{"compound": "AsGa3N4", "space_group": "P3m1", "method": "PET-OMat-S (machine-learned potential)", "remark": "without LO-TO splitting", "highest zone-center phonon [cm-1]": 602}
{"compound": "CdZn2Se3", "space_group": "P3m1", "method": "DFT-PBE", "remark": "without LO-TO splitting", "highest zone-center phonon [cm-1]": 226}
{"compound": "hexagonal SnGe2C", "space_group": "P-6m2", "method": "DFT-PBE", "remark": "without LO-TO splitting", "highest zone-center phonon [cm-1]": 605}
{"compound": "CdSc2SnO6", "space_group": "P-6m2", "method": "MACE-MPA-0 (machine-learned potential)", "remark": "without LO-TO splitting", "highest zone-center phonon [cm-1]": 606}
{"compound": "Pt3Hg", "space_group": "Pm-3m", "system": "+0.8% biaxial strain in the (111) plane", "method": "DFT-PBEsol", "remark": "without LO-TO splitting", "highest zone-center phonon [cm-1]": 176}
{"compound": "tetragonal Ba2ZrSnO6", "space_group": "P4/mmm", "method": "SevenNet-0 (machine-learned potential)", "remark": "without LO-TO splitting", "highest zone-center phonon [cm-1]": 708}
{"compound": "rhombohedral TaVMo2O11", "space_group": "R3m", "method": "PET-OMat-S+D3(BJ) (machine-learned potential)", "remark": "without LO-TO splitting", "highest zone-center phonon [cm-1]": 993}
{"compound": "rhombohedral LiAsF6", "space_group": "R-3", "lab value": "highest zone-centre phonon 712 cm⁻¹ (powder, infrared absorption)", "method": "DFT-PBEsol", "remark": "without LO-TO splitting", "highest zone-center phonon [cm-1]": 665}
{"compound": "tetragonal NbTaC2", "space_group": "P4/mmm", "method": "MACE-MPA-0 (machine-learned potential)", "remark": "without LO-TO splitting", "highest zone-center phonon [cm-1]": 538}
{"compound": "rhombohedral CdSnSeTe", "space_group": "R3m", "method": "MACE-MPA-0 (machine-learned potential)", "remark": "without LO-TO splitting", "highest zone-center phonon [cm-1]": 124}
{"compound": "rhombohedral KLaO2", "space_group": "R-3m", "method": "PET-OMat-S+D3(BJ) (machine-learned potential)", "remark": "without LO-TO splitting", "highest zone-center phonon [cm-1]": 413}
{"compound": "Ca6PBiCl6", "space_group": "P4/mmm", "method": "PET-OMAD-S (machine-learned potential)", "remark": "without LO-TO splitting", "highest zone-center phonon [cm-1]": 323}
{"compound": "orthorhombic CsKPdBr4", "space_group": "Pmmm", "method": "PET-OMAD-S (machine-learned potential)", "remark": "without LO-TO splitting", "highest zone-center phonon [cm-1]": 255}
{"compound": "cubic VFeP", "space_group": "F-43m", "method": "DFT-PBEsol", "remark": "without LO-TO splitting", "highest zone-center phonon [cm-1]": 378}
{"compound": "cubic FePd3", "space_group": "Pm-3m", "system": "on the lattice of FeCo3", "method": "DFT-r2SCAN", "remark": "without LO-TO splitting", "highest zone-center phonon [cm-1]": 381}
{"compound": "LiAg3", "space_group": "Pm-3m", "method": "DFT-PBEsol", "remark": "without LO-TO splitting", "highest zone-center phonon [cm-1]": 310}
{"compound": "tetragonal YSi2TaO8", "space_group": "I-4", "method": "MACE-MPA-0 (machine-learned potential)", "remark": "without LO-TO splitting", "highest zone-center phonon [cm-1]": 823}
{"compound": "monoclinic Ge2Si", "space_group": "C2/m", "system": "+1% biaxial strain in the (001) plane", "method": "DFT-PBE", "remark": "without LO-TO splitting", "highest zone-center phonon [cm-1]": 443}
{"compound": "orthorhombic CsO", "space_group": "Immm", "lab value": "highest zone-centre phonon 742.5 cm⁻¹ (powder, Raman)", "method": "DFT-r2SCAN", "remark": "without LO-TO splitting", "highest zone-center phonon [cm-1]": 825}
{"compound": "wurtzite AgBr", "space_group": "P6_3mc", "lab value": "AgBr (Fm-3m): highest zone-centre phonon 79 cm⁻¹ (290 K, far-infrared reflection)", "method": "DFT-PBEsol", "remark": "without LO-TO splitting", "highest zone-center phonon [cm-1]": 146}
{"compound": "Li2BiSbO6", "space_group": "P4/m", "method": "MACE-MPA-0 (machine-learned potential)", "remark": "without LO-TO splitting", "highest zone-center phonon [cm-1]": 754}
{"compound": "rhombohedral ZnGeCl6", "space_group": "R-3", "method": "MACE-MPA-0 (machine-learned potential)", "remark": "without LO-TO splitting", "highest zone-center phonon [cm-1]": 300}
{"compound": "tetragonal Ti2AgCu", "space_group": "P4mm", "method": "MACE-MPA-0 (machine-learned potential)", "remark": "without LO-TO splitting", "highest zone-center phonon [cm-1]": 280}
{"compound": "orthorhombic Ta3NbP4", "space_group": "Pmm2", "method": "PET-OMat-S (machine-learned potential)", "remark": "without LO-TO splitting", "highest zone-center phonon [cm-1]": 411}